First-principles data

formula, space group, system, observed, method, remark, cell volume per atom [Å^3/atom]
BiSI (bismuth sulfide iodide), C2/m, -, BiSI (Pnma): volume = 29.62 Å³/atom (diffraction), r2SCAN+D3(BJ), -, 31.6
YScGaN3, P3m1, uniaxial strain ∥ [1-100]: +1.5%, -, r²SCAN, -, 11.9
zircon (ZrSiO4), -, +1% biaxial strain parallel to (110), unstrained ZrSiO4 (I41/amd): volume = 10.86 Å³/atom (diffraction), rigid-ion Morse (force field), -, 11.0
Ag4SnBi, F-43m, -, -, PET-MAD-S 1.6 (machine-learned potential), -, 21.2
HfCu, Pmma, -, -, GGA-PBEsol, -, 16.3
TaPd2In, P4/mmm, -, -, HISS, -, 16.6
MgHfO3 (magnesium hafnate), Cmcm, -, -, HSE, -, 11.1
TiZrTaSe6, P3m1, -, -, vdW-DF3-opt2, -, 22.5
AuGaSSe, I212121, -, -, r2SCAN+SOC, -, 22.6
LaPbS2Cl, P2_1/m, -, -, SevenNet-0+D3(BJ) (machine-learned potential), -, 32.9
Ag2HgGeSe4, I-42m, -, -, GGA-PBEsol, -, 21.6
La3Zn2Ga, P4/mmm, -, -, HSE, -, 27.0
Sc2AlGaW2O12, P-3, -, -, GGA-PBEsol, -, 10.6
SbBPAs, Pmm2, -, -, rev-vdW-DF2, -, 21.7
Sc3AlO, P6_3/mmc, -, -, MS-PBEl, -, 17.6
CoPt5Cu6, P-62m, -, -, HSE, doubtful, 13.6
Zr3RuCd2, P4/mmm, -, -, r2SCAN-L, -, 20.4
CoRuAg, I4mm, -, -, PET-OMat-S (machine-learned potential), -, 14.1
CdAlBiS, R3m, -, -, GGA-PBEsol, -, 28.2
Cs2SrH4, I4/mmm, -, -, OFR2, -, 25.2
AgBr3, R-3m, -, -, r²SCAN, -, 31.4
In3Ga2AlSb6, P-4m2, -, -, PET-OMat-S (machine-learned potential), -, 33.2
AsH, Ama2, -, -, vdW-DF2, -, 19.7
AuZn2Ga, R3m, -, -, r2SCAN+SOC, -, 17.3
AlGaSnI6, R3, uniaxial strain ∥ [1-100]: -0.5%, -, PET-OMat-S+D3(BJ) (machine-learned potential), -, 39.5
MgCdIn4O8, F-43m, -, -, PBEsol+D3(BJ), -, 13.2
Ba2TiOS3, Immm, -, -, optB88-vdW, -, 22.8
Mg2Cd5Te7, R3m, -, -, GGA-PBEsol, -, 33.9
TiPdP, P-62m, -, -, vdW-DF2, -, 15.8
zinc blende Si0.5Ge0.5, F-43m, -, -, rSCAN, -, 21.4
AgInZrSe3, P2_1/m, -, -, PET-MAD-S 1.6 (machine-learned potential), -, 25.5
FeNi2Te4, C2/m, +1% biaxial strain parallel to (001), -, GGA-PBEsol, -, 19.4